Simulation summary

HSE06 hybrid DFT gives orthorhombic NdFeO₃ a formation energy per atom of -2.69 eV/atom. As measured, it has a formation enthalpy of -1362 kJ/mol (298.15 K).